Formula	Space group	Case	Theory	Remark	Result	expt.
AlB3N4	Imm2	at 2 GPa	PBE+D3(BJ)	-	maximum distance from B to its first-shell neighbors 1.565 Å; relative change in volume ΔV/V_0 -5.487 %	-
CoNiSi4 (cobalt nickel silicide)	R-3m	-2% biaxial strain in the (0001) plane	DFT (PBEsol)	-	computed energy band gap 0.00 eV	-
TiVCN	P4/mmm	-	PET-MAD-S 1.6 (machine-learned potential)	-	Hill shear modulus 148.7 GPa; isotropic Young's modulus in the Voigt–Reuss–Hill (VRH) scheme 371.7 GPa; elastic tensor component C11 448.4 GPa; elastic tensor component C12 202.6 GPa; elastic tensor component C13 106.3 GPa; elastic tensor component C33 506.9 GPa	-
Ge3Si3N8	P-6	-	PET-OMAD-S (machine-learned potential)	-	lowest q = 0 optical phonon frequency ν_opt (minus sign if imaginary) 86.02 cm^-1	-
LiBSiO4	I-4	-	DFT (r2SCAN)	without LO-TO splitting	highest phonon wavenumber at q = 0 (without LO–TO splitting) 1003 cm^-1	-
CaF2-type NiSi2	-	-1.5% uniaxial strain along [110]	GFN1-xTB (tight binding)	-	volume per atom 15.1 Å³/atom	unstrained NiSi2 (Fm-3m): volume 13.17 Å³/atom (diffraction)
CuBiH4	Cmmm	-	SevenNet-l3i5 (machine-learned potential)	doubtful: it relaxed to a cell whose proportions differ from the given one's by over 8%	bulk modulus K 65 GPa	-
GaBN2	P3m1	-	SCAN	-	electron band mass 0.36 m_e	-
intermetallic NiFe	Fmmm	-	MACE-MPA-0 (machine-learned potential)	-	total-energy difference E − E(ordered Pmmn) -18.46 meV atom⁻¹	-
Co2CCl2	P-3m1	-	rVV10	-	net magnetization 0.36 Bohr magnetons per atom	-
ordered Ta0.375Nb0.625N	P3m1	-2.4% biaxial strain in the (0001) plane	DFT (PBEsol)	-	DOS within ~0.4 eV of E_F 0.091 states/eV per atom; E(ε) − E(0) 32.44 meV atom⁻¹; ⟨σ_∥⟩ (tension positive) -20.87 GPa	-
CsRbPb2I6	P4/mmm	at 6 GPa	hybrid DFT (HSE06)	-	computed energy band gap 1.08 eV	-